Computed values

We ran r2SCAN on HfZrAg8 (C2/m) (uniaxial strain ε = +3.6% along [100]) and found that its average DOS within approximately ±0.2 eV of the Fermi level is 0.404 states/eV per atom and its uniaxial tensile stress (negative in compression) is 3.264 GPa. We ran PBEsol on GaS (Fm-3m) (same cell size and shape as GaSe) and found that its average DOS within approximately ±0.2 eV of the Fermi level is 0.490 states/eV per atom, its Fermi-surface average of vF is 7.675 10⁵ m/s, its single-crystal elastic constant C11 is 29.09 GPa, its single-crystal elastic constant C12 is 46.90 GPa and its single-crystal elastic constant C44 is 26.01 GPa. When CuPdAgIn (Pmm2) is calculated with PBEsol, the average DOS within approximately ±0.2 eV of the Fermi level is 0.338 states/eV per atom. When Ni2MoS2Se4 (P3m1) (same cell size and shape as V2MoS2Se4) is calculated with r2SCAN+rVV10, the average DOS within approximately ±0.2 eV of the Fermi level is 0.432 states/eV per atom. When Np (P4/nmm) is calculated with LDA (VWN), the average DOS within approximately ±0.2 eV of the Fermi level is 2.091 states/eV per atom and the Fermi-surface average of vF is 2.208 10⁵ m/s. When CaCoGe (P4/nmm) (at 6 GPa) is calculated with HSE06, the average DOS within approximately ±0.2 eV of the Fermi level is 0.339 states/eV per atom. We ran MN12-L on NiGeTe2 (P4/nmm) and found that its average DOS within approximately ±0.2 eV of the Fermi level is 0.586 states/eV per atom. When Hf2PdNi3Al2 (P3m1) (uniaxial strain ε = -0.5% along [11-20]) is calculated with PBEsol, the average DOS within approximately ±0.2 eV of the Fermi level is 0.598 states/eV per atom, the strain energy is 0.244 meV per atom and the uniaxial tensile stress (negative in compression) is -0.929 GPa. When SrWPO2 (P4/mmm) (4 GPa) is calculated with r2SCAN, the average DOS within approximately ±0.2 eV of the Fermi level is 0.247 states/eV per atom. When RhCo2Ru2Al5 (P4/mmm) is calculated with LAK (remark: doubtful), the average DOS within approximately ±0.2 eV of the Fermi level is 0.356 states/eV per atom. We ran HSE06 on TiW5Al2 (P-4m2) and found that its average DOS within approximately ±0.2 eV of the Fermi level is 0.327 states/eV per atom, its G_Hill is 129.6 GPa, its E_Hill is 330.6 GPa, its single-crystal elastic constant C11 is 492.5 GPa, its single-crystal elastic constant C12 is 118.8 GPa and its single-crystal elastic constant C13 is 128.9 GPa. When Mg4RhPd2Ag (R-3m) (biaxial ε∥ = -1.5%, (11-20) plane) is calculated with PBEsol, the average DOS within approximately ±0.2 eV of the Fermi level is 0.414 states/eV per atom, the strain energy is 4.156 meV per atom and the mean in-plane stress (negative in compression) is -2.873 GPa. We ran OFR2 on USb2 (P4/nmm) (remark: not the ground state) and found that its average DOS within approximately ±0.2 eV of the Fermi level is 1.725 states/eV per atom and its maximum local spin moment is 1.923 Bohr magnetons. Experimentally, it has an ordered moment of 1.88 μB (for U). When Hf4InSn (Cmmm) is calculated with HSE06, the average DOS within approximately ±0.2 eV of the Fermi level is 0.348 states/eV per atom. We ran LDA on epsilon carbide (Fe3C) (biaxial ε∥ = -0.75%, (0001) plane) and found that its average DOS within approximately ±0.2 eV of the Fermi level is 0.851 states/eV per atom, its DOS spin polarization near EF is -32.64 % and its maximum local spin moment is 1.672 Bohr magnetons. When WRhNi2 (I4/mmm) (biaxial ε∥ = -0.5%, (100) plane) is calculated with HSE06 (remark: doubtful: the average over energy may be far from the value at the Fermi level itself, and can even change the other way), the average DOS within approximately ±0.2 eV of the Fermi level is 0.462 states/eV per atom. When Zr2NbSb (P4/mmm) is calculated with rSCAN, the average DOS within approximately ±0.2 eV of the Fermi level is 0.564 states/eV per atom and the Fermi-surface average of vF is 4.221 10⁵ m/s. When Fe3Ni7 (C2/m) (biaxial ε∥ = +3%, (001) plane) is calculated with r2SCAN, the average DOS within approximately ±0.2 eV of the Fermi level is 0.573 states/eV per atom, the DOS spin polarization near EF is -52.55 %, the maximum local spin moment is 3.237 Bohr magnetons, the strain energy is 20.39 meV per atom and the mean in-plane stress (negative in compression) is 9.593 GPa. We ran r2SCAN on HfMn2As2 (I4/mmm) ((110) biaxial strain, ε∥ = +1%, ε⊥ = 0) and found that its average DOS within approximately ±0.2 eV of the Fermi level is 0.769 states/eV per atom, its strain energy is 3.669 meV per atom and its mean in-plane stress (negative in compression) is 3.801 GPa. When Sc4RhAu2Ga (R-3m) is calculated with SG4, the average DOS within approximately ±0.2 eV of the Fermi level is 0.668 states/eV per atom. We ran MS-PBEl on MAX-phase Ti2GaC (uniaxial strain ε = +1.2% along [0001]) and found that its average DOS within approximately ±0.2 eV of the Fermi level is 0.333 states/eV per atom, its strain energy is 1.583 meV per atom and its uniaxial tensile stress (negative in compression) is 2.600 GPa. We ran HSE06 on Rh6PtCu (C2/m) (on the lattice of Rh6NiCu) and found that its average DOS within approximately ±0.2 eV of the Fermi level is 0.787 states/eV per atom. When HfPt2Se5Te (P3m1) is calculated with LDA, the average DOS within approximately ±0.2 eV of the Fermi level is 0.198 states/eV per atom. When BaSr2Hg4 (Immm) is calculated with MGGAC, the average DOS within approximately ±0.2 eV of the Fermi level is 0.809 states/eV per atom.